Computed values

Formula & Space group & System & Functional & Remark & Result & observed \\
\hline
Ti3MoCo2Si3 & Amm2 & -2% biaxial strain in the (001) plane & DFT-PBEsol & - & electronic density of states near the Fermi level (within about 0.2 eV) 0.539 states/eV per atom; E_strained − E_unstrained 12.32 meV/atom; direction-averaged in-plane stress σip (positive for tension) -7.718 GPa & - \\
V2MoO8 & P1 & P1 order & DFT-HSE06 & doubtful: it includes the strain energy of another functional's geometry & energy relative to the ordered Cmm2 structure -6.774 meV/atom & - \\
Co2WSi3 & P-4m2 & - & SOGGA & - & cell volume per atom 13 Å³ per atom & - \\
HfPd2Se6 & C2/m & -2% (010) biaxial strain & rVV10 & - & cell volume per atom 23 Å³ per atom & - \\
C4H24Cl2N8NiO8Se4 & P-1 & at the lattice parameters of C4H24Cl2N8NiO8S4 & DFT-HSE06 & - & hole effective mass (harmonic mean over directions) 2.182 mₑ; maximum atom-resolved spin moment 1.650 μ_B & - \\
CuGaTi2S6 & R3 & - & DFT-r2SCAN & - & conduction-band effective mass 0.72 mₑ & - \\
Cu2CdGeS3Te & Cm & - & DFT-HSE06 & - & enthalpy of formation -0.4 eV/atom & - \\
scheelite-type hafnium germanate & - & +2.4% (110) biaxial strain & PET-OMAD-S (machine-learned potential) & - & cell volume per atom 11 Å³ per atom & unstrained HfGeO4 (I41/a): volume 10.34 Å³/atom (diffraction) \\